r²SCAN gives the K-Cd-Sn compound K2CdSn (Cmcm) an atomic volume of 37.8 Å³/atom.
r2SCAN+U predicts that ScNbO4 (Cm) has an atomic volume of 13.8 Å³/atom.
HSE06+D3 gives AgAuI4 (silver gold iodide) (P2_1/c) an atomic volume of 31.6 Å³/atom.
r²SCAN gives B2 AlPd (Pm-3m) an atomic volume of 14.2 Å³/atom.
r²SCAN predicts that Y5CoGe3 (yttrium cobalt germanide) (P6_3/mcm) has an atomic volume of 23.4 Å³/atom.
Measurements on CaZn2Ge2 (I4/mmm) find a volume of 19.23 Å³/atom (diffraction). PBE predicts that CaZn2Ge2 (calcium zinc germanide) (I4/mmm) has an atomic volume of 19.9 Å³/atom.
r2SCAN+rVV10 gives Tl3NbS4 (I-43m) an atomic volume of 27.8 Å³/atom.
r2SCAN0 predicts that CaSnF6 (calcium tin fluoride) (R-3) has an atomic volume of 18.0 Å³/atom.
r²SCAN predicts that Na2CuFe2O6 (P312) has an atomic volume of 11.1 Å³/atom.
When Cs3Bi2Br9 (P-3m1) is measured, the volume is 38.79 Å³/atom (diffraction). r²SCAN gives Cs3Bi2Br9 (P-3m1) an atomic volume of 39.7 Å³/atom.
r2SCAN+rVV10 gives Pb3TiO5 (lead titanium oxide) (P1) an atomic volume of 17.4 Å³/atom.
r²SCAN predicts that the Ca-Al-Sn compound CaAl2Sn2 (P-3m1) has an atomic volume of 26.3 Å³/atom.
PBE predicts that Pr2CdZn2 (Immm) has an atomic volume of 25.1 Å³/atom.
r²SCAN gives the Na-Pd-Sn compound Na4Pd9Sn3 (Pm-3m) an atomic volume of 17.3 Å³/atom.
r2SCAN+rVV10 predicts that RbSr2Br5 (rubidium strontium bromide) (I4/mcm) has an atomic volume of 32.1 Å³/atom.
r2SCAN+U predicts that Y2Cr3O12 (yttrium chromate(VI)) (I-4) (without spin polarization) has an atomic volume of 24.9 Å³/atom.